{"compound": "CuInTe2", "space_group": "R3m", "method": "rev-vdW-DF2", "volume [Å³ per atom]": 31, "measured": "CuInTe2 (I-42d): volume 29.33 Å³/atom (diffraction)"}
{"compound": "K₂TaSCl₅", "space_group": "#107", "method": "rev-vdW-DF2", "formation energy [eV per atom]": -1.8}
{"compound": "Ta₂Co", "space_group": "#140", "system": "+2% biaxial strain in the (110) plane", "method": "DFT (r2SCAN)", "remark": "without LO-TO splitting", "highest zone-center phonon frequency [cm⁻¹]": 305}
{"compound": "Rb₄SSe", "space_group": "#123", "system": "+1% biaxial strain in the (001) plane, other dimensions held", "method": "GAM", "remark": "without LO-TO splitting", "highest zone-center phonon frequency [cm⁻¹]": 145}